formula, symmetry, case, method, remark, result, experiment
tetragonal In2SnS, No. 122, -, r2SCAN, -, unit cell dimension a 6.235 Å; c lattice constant 12.79 Å; mass per unit volume 5.080 g cm⁻³; average nearest-neighbor distance 2.696 Å; shortest bond length from Sn to its first coordination sphere 2.783 Å; longest Sn–neighbour distance in the first coordination sphere 2.783 Å, -
rhombohedral TiAg2Al4, No. 166, -, PBEsol, -, average volume per atom 16.8 Å3/atom, -
orthorhombic Ta3Nb3W4Mo4, No. 38, "50% unlike-species pairs, Amm2 ordering", HSE06, -, electronic DOS in a window of about ±0.4 eV centered on the Fermi energy 0.529 states/eV per atom, -
tetragonal BaCaTe2, No. 123, with the lattice vectors of BaSrTe2, LDA, -, B0 30 GPa, -
orthorhombic Mg5HgSTe5, No. 25, -, MACE-MPA-0 (machine-learned potential), -, formation energy from the elements -0.84 eV atom⁻¹, -
monoclinic Au8Al, No. 12, -, r2SCAN, doubtful: it includes the strain energy of another functional's geometry, formation energy from the elements -0.09 eV atom⁻¹, -
NbCu3Al, Cmcm, -, MACE-MPA-0 (machine-learned potential), -, formation energy from the elements -0.07 eV atom⁻¹, -
orthorhombic TiNbRh6In4, No. 65, -, PET-MAD-S 1.6 (machine-learned potential), doubtful: it relaxed to a cell whose proportions differ from the given one's by over 8%, wavenumber of the lowest-lying optical phonon at the Brillouin zone centre (negative if imaginary) 70.85 1/cm, -
α-V2O5, Pmmn, +1.5% shear strain between [001] and [010], MS-PBEl, -, theoretical min. direct gap 2.310 eV, "unstrained V2O5 (Pmmn): smallest direct gap 2.3 eV (powder, diffuse reflectance)"
tetragonal W2MnPtNi2, No. 99, biaxially strained by -0.8% in the (100) plane, PBEsol, -, net magnetic moment μ 0.00 μB per atom, -
rhombohedral Hf6NO, No. 148, -, SevenNet-0 (machine-learned potential), -, second-order elastic constant C44 39.54 GPa; Poisson's ratio from the Hill-averaged bulk and shear moduli 0.365; polycrystalline longitudinal sound velocity 3.667 km/s; transverse elastic wave velocity in the polycrystal 1.688 km/s; ΘD (elastic) 217.9 K, -
HgMgS2, R3m, -, r2SCAN, -, wavenumber of the lowest-lying optical phonon at the Brillouin zone centre (negative if imaginary) 43.99 1/cm, -
orthorhombic Ga2O2ClBr, No. 25, -, HSE06+D3, -, theoretical min. direct gap 4.159 eV, -
orthorhombic Zr3Rh2PdAlIn2, No. 38, biaxially strained by +1% in the (001) plane, r2SCAN, -, unit cell dimension a 3.468 Å; b-axis length 13.20 Å; c lattice constant 7.352 Å; mass per unit volume 8.310 g cm⁻³; average nearest-neighbor distance 2.674 Å; shortest bond length from Al to its first coordination sphere 2.509 Å, -
tetragonal V2Pd3, No. 139, -1.5% strain applied along the [110] axis, r2SCAN, -, theoretical energy band gap 0.00 eV, -
hexagonal Mg3Y3Au2Cu, No. 189, "biaxially strained by +2.4% in the (11-20) plane, cell otherwise fixed", PET-OMat-S (machine-learned potential), -, strain energy 10.28 meV per atom; average of the two in-plane principal stresses (tension taken as positive) 2.906 GPa, -